ordered Mg0.4Hg0.6O [Imm2] by SevenNet-l3i5 (machine-learned potential) → lowest optical phonon at the zone centre (negative if imaginary) 19.40 cm⁻¹
silver pyrovanadate [P-3m1] by DFT-r2SCAN → volume 15.6 Å³/atom
Si3GeN4SeO [P1], P1 ordering, 42% unlike pairs by DFT-PBEsol → density 3.864 g/cm³, mean distance to the nearest neighbour 1.768 Å, lattice constant a 5.599 Å, lattice constant b 7.349 Å, lattice constant c 7.450 Å
dicobalt silicide [P6_3/mmc] by GFN1-xTB (tight binding) → volume 10.9 Å³/atom [expt.: Co2Si (Pnma): volume = 10.89 Å³/atom (diffraction)]
ordered Ta1.5Nb1.5Pb [R32] by PET-OMAD-S (machine-learned potential) → elastic constant C44 60.83 GPa
niobia [I4/mmm], at 2 GPa by DFT-PBE → volume 18.9 Å³/atom [expt.: Nb2O5 (C2/c) at ambient pressure: volume = 11.91 Å³/atom (diffraction)]
Zr2SrBaO6 [P4/mmm], under biaxial strain of -4.5% in the (001) plane by PBE0@PBE → calculated smallest direct gap 5.954 eV
ordered Ge0.2Sn0.8 [R-3m] by GFN1-xTB (tight binding) → volume 31.8 Å³/atom
MgKSb [P4/nmm] by DFT (LDA) (remark: doubtful) → static dielectric constant 12.2
Ba2HfZrO6 [Fm-3m], +0.5% biaxial strain in the (001) plane by DFT-PBEsol → calculated smallest direct gap 3.237 eV
CdZn3S2Te2 [Cmm2] by DFT-r2SCAN → volume 25.3 Å³/atom
Si6GeC5 [P31m], +2% biaxial strain parallel to (0001), zero out-of-plane strain by PET-OMat-S (machine-learned potential) → energy relative to the unstrained cell 13.40 meV/atom, mean in-plane stress, positive in tension 8.616 GPa
ordered Sn0.25Si0.75 [P3m1], under biaxial strain of -0.8% in the (0001) plane by DFT-PBE → strain normal to the (0001) plane 0.282 %
Ga4C [P-43m], at 8 GPa by SCAN → calculated band gap 0.00 eV
ZrHf4C2N3 [Imm2], under biaxial strain of +1.5% in the (001) plane by PET-OMat-S (machine-learned potential) → energy relative to the unstrained cell 8.242 meV/atom, mean in-plane stress, positive in tension 7.140 GPa
ReVSe4, two-dimensional structure by DFT-r2SCAN → electron effective mass 0.62 m_e
Co7Mo3Ta3 [R3m] by MACE-MPA-0 (machine-learned potential) → lowest optical phonon at the zone centre (negative if imaginary) 64.08 cm⁻¹
Sr3CrN3 [P63/m], +3% uniaxial strain along [1-100] by DFT-PBEsol → calculated band gap 0.00 eV
palladium monoantimonide [F-43m] by SCAN (remark: doubtful) → mean Fermi velocity 8.311 10⁵ m/s
VNbTi2S8 [Pmmm] by DFT-PBE (remark: doubtful: it includes the strain energy of another functional's geometry) → formation energy -0.96 eV/atom
Ag3Cl2Br [P-6m2] by DFT-HSE06 → calculated smallest direct gap 2.056 eV
AlScLa2O6 [C2/m], +3% biaxial strain parallel to (100), zero out-of-plane strain by MACE-MPA-0 (machine-learned potential) → energy relative to the unstrained cell 27.46 meV/atom, mean in-plane stress, positive in tension 11.14 GPa
rock-salt rubidium bromide, +2% biaxial strain parallel to (001), zero out-of-plane strain by DFT-PBEsol → electron effective mass 0.37 m_e
Ti8Si7Ge [P2/m], +2.4% uniaxial strain along [100] by vdW-DF-C09 → calculated band gap 0.00 eV